ZnAs in Pbca, at a pressure of 16 GPa / WC (remark: doubtful) / calculated E_g^dir 1.036 eV
AgLiB2O4 in I-4 / revTPSS / calculated E_g^dir 3.301 eV
ordered Sc0.5In0.5N in I4_1/amd, (001) biaxial strain, ε = +1.5% / HSE06 hybrid DFT / calculated E_g^dir 2.817 eV
InSbO4 in F-43m / HSE06 hybrid DFT / calculated E_g^dir 3.688 eV
Rb2TeO2F4 in I4/m, ε_[001] = -1.6%, uniaxial / HSE12 / calculated E_g^dir 5.843 eV
high-pressure orthorhombic FeP4 / HSE06 hybrid DFT / calculated E_g^dir 2.155 eV [measured: FeP4 (monoclinic, P21/c): band gap 0.32 eV (300 K, thermal gap, twice the resistivity activation energy, resistivity vs temperature)]
InBa3N3 in P6_3/m, with the lattice vectors of Ba3GaN3 / optB86b-vdW / calculated E_g^dir 0.384 eV
PbBrI in R-3m, (0001) biaxial strain, ε = +2% / r2SCAN-L / calculated E_g^dir 2.525 eV
ordered In0.75Ga0.25P0.75As0.25 in Cm, (001) biaxial strain, ε = -2.4% / DSH / calculated E_g^dir 1.225 eV
bismuthinite (Bi2S3) in Pnma / DD-RSH-CAM / calculated E_g^dir 2.154 eV [measured: Bi2S3 (Pnma): smallest direct gap 1.7 eV (electrodeposited film)]
Sr2Sb2O7 in Imma / evGW0@r2SCAN / calculated E_g^dir 4.420 eV
ordered ZnGeP1.5Sb0.5 in C2 / HSE06 hybrid DFT / calculated E_g^dir 1.447 eV / hole eff. mass (directional harmonic avg.) 0.187 m_e
Al2GaB2N5 in R3m, (0001) biaxial strain, ε = -1.5% / DFT (PBEsol) / calculated E_g^dir 3.547 eV
Cu2CdSnSSe3 in Cm / HISS / calculated E_g^dir 1.350 eV
ZnCu2O4 in I4_1/amd / B3LYP+SOC / calculated E_g^dir 2.640 eV
Cd3LiCsO4 in Cm / DFT-LDA / calculated E_g^dir 0.898 eV
AlGaPN in P3m1 / HISS+SOC (remark: doubtful: the gap is so narrow that the bands may be crossed or inverted) / calculated E_g^dir 0.015 eV
ordered Mg0.75Zn0.25O in Pmmm, ε_biax = +2.4% in the (001) plane, all other strains zero / r2SCANh / calculated E_g^dir 4.891 eV
K4H2ClBr in P2/m, at a pressure of 8 GPa / DFT-LDA / calculated E_g^dir 3.931 eV
ordered Mg0.25Cd0.5Hg0.25Te in Pm / BLYP / calculated E_g^dir 0.475 eV
NaZnAsO4 in I-4 / mBJ / calculated E_g^dir 5.874 eV
ordered InP0.25As0.25Sb0.5 in Pmm2 / r2SCANh / calculated E_g^dir 0.483 eV
chalcopyrite-type ZnGeP2, ε_biax = +1% in the (110) plane, all other strains zero / HSE06 hybrid DFT / calculated E_g^dir 2.140 eV / strain energy 2.544 meV per atom / average of the two in-plane principal stresses (tension taken as positive) 1.978 GPa [measured: unstrained ZnGeP2 (chalcopyrite, I-42d): smallest direct gap 2.37 eV (298 K)]
BaO in P6_3/m / HSE06 hybrid DFT / calculated E_g^dir 2.612 eV [measured: BaO (NaCl type, Fm-3m): smallest direct gap 3.98 eV (single crystal, 2 K, direct gap at X point)]
MgHgSe2 in P3m1 / HSE06 hybrid DFT / calculated E_g^dir 0.942 eV
NaRbTe in F-43m / HSE06 hybrid DFT / calculated E_g^dir 2.686 eV
GaPSSe3 in P1 / DFT (PBEsol) / calculated E_g^dir 1.808 eV
ZnCd4MgTe6 in P3m1 / N12-SX / calculated E_g^dir 1.706 eV
Ag3AsSe4 in P-43m, (111) biaxial strain, ε = -0.8% / HSE06 hybrid DFT (remark: doubtful) / calculated E_g^dir 0.678 eV
stannite ZnCu2GeSe4, uniaxially strained by -3.6% along [100], zero transverse strain / PBEsol0 / calculated E_g^dir 1.636 eV / strain energy 8.781 meV per atom / uniaxial tensile stress (negative in compression) -3.739 GPa [measured: unstrained ZnCu2GeSe4 (I-4): band gap 1.38 eV (powder, diffuse reflectance)]
SrC2 in P4_2/mnm / GLLB-SC / calculated E_g^dir 4.674 eV
ordered Sn0.125Ge0.25Si0.625 in I-42m / r2SCAN50 / calculated E_g^dir 2.922 eV